First-principles data

Co3 Rh1 in Imm2, No. 44; LDA; ΔHf 0.06 eV atom⁻¹
Pb4SSeTe2 in I4/mmm; LDA (remark: doubtful: it includes the strain energy of another functional's geometry); ΔHf -0.46 eV atom⁻¹
Ru2CoAl3 in P4/mmm; OFR2 (remark: doubtful: it includes the strain energy of another functional's geometry); ΔHf -0.62 eV atom⁻¹
Ge3 Mg4 Sr1 in P4/mmm, No. 123; LAK (remark: doubtful: it includes the strain energy of another functional's geometry); ΔHf -0.34 eV atom⁻¹
La5 Sn1 Zn2 in I4/mcm, No. 140; PET-OMat-S (machine-learned potential); ΔHf -0.38 eV atom⁻¹
Ca1 Zn1 in Pm-3m, No. 221; mBEEF; ΔHf -0.21 eV atom⁻¹
Ag2 Ba1 S3 Se1 Si1 in P21, No. 4; vdW-DF-C09 (remark: doubtful: it includes the strain energy of another functional's geometry); ΔHf -1.00 eV atom⁻¹
ordered Ta0.5Nb0.5W3 in Cmmm, No. 65; r2SCAN; ΔHf -0.08 eV atom⁻¹
LaCrRh6 in P4/mmm; HSE06; ΔHf -0.11 eV atom⁻¹
Ag5 O4 Sb1 Te1 in P4/nmm, No. 129; SevenNet-l3i5 (machine-learned potential); ΔHf -0.45 eV atom⁻¹
Al2 As5 In2 Sc1 in R3m, No. 160; N12 (remark: doubtful: it includes the strain energy of another functional's geometry); ΔHf -0.30 eV atom⁻¹
Lu1 Sc1 Si2 in Amm2, No. 38; r2SCAN; ΔHf -0.87 eV atom⁻¹
Li1 Mg1 Pt1 Sb1 in F-43m, No. 216; LAK; ΔHf -0.61 eV atom⁻¹
Ag1 Mn2 S4 Sn1 in I-4, No. 82; MACE-MPA-0 (machine-learned potential); ΔHf -0.42 eV atom⁻¹
Zr3AlSe in Cmcm; PET-OMAD-S (machine-learned potential); ΔHf -0.69 eV atom⁻¹
wurtz-stannite Ag2CdGeS4; PBEsol; ΔHf -0.35 eV atom⁻¹
Cs1 Se1 Tl1 in P4/nmm, No. 129; HSE06; ΔHf -0.77 eV atom⁻¹
Cu3S2Se in R3m; r2SCAN; ΔHf -0.25 eV atom⁻¹
As2 Ga5 N2 P1 in R3m, No. 160; HSE06 (remark: doubtful: it includes the strain energy of another functional's geometry); ΔHf -0.20 eV atom⁻¹
Bi1 O1 S1 in I4/mmm, No. 139; r2SCAN; ΔHf -0.89 eV atom⁻¹
ordered Hf3Ge0.5Si0.5 in Pm-3, No. 200; HSE06; ΔHf -0.20 eV atom⁻¹
AlSb in Pa-3; LDA; ΔHf -0.07 eV atom⁻¹; vs observed: AlSb (F-43m): formation enthalpy = -50.4 kJ/mol
Ca1 O3 Sb1 in R-3, No. 148; PBEsol+D3(BJ) (remark: doubtful: it includes the strain energy of another functional's geometry); ΔHf -2.17 eV atom⁻¹
Cd1 Ge2 in R-3m, No. 166; PBEsol; ΔHf 0.20 eV atom⁻¹
Al2 C2 N3 V3 in R3m, No. 160; r2SCAN; ΔHf -0.95 eV atom⁻¹
Mo1 Ta4 Te10 in R3m, No. 160; rev-vdW-DF2 (remark: doubtful: it includes the strain energy of another functional's geometry); ΔHf -0.32 eV atom⁻¹
ordered Ta0.5Nb0.5C in C2/m, No. 12; PET-MAD-S 1.6 (machine-learned potential); ΔHf -0.72 eV atom⁻¹
ZrBr2Cl in Amm2; r2SCAN+D3(BJ); ΔHf -1.90 eV atom⁻¹
Au1 In5 La1 in P4/mmm, No. 123; r2SCAN; ΔHf -0.45 eV atom⁻¹
Ag1 La1 N1 in P4/nmm, No. 129; r2SCAN; ΔHf -0.68 eV atom⁻¹
La1 O6 Pt1 Sb1 in P312, No. 149; SevenNet-l3i5 (machine-learned potential); ΔHf -1.77 eV atom⁻¹
Sr3Zn6Sn3PbGe2 in Fmm2; r2SCAN; ΔHf -0.35 eV atom⁻¹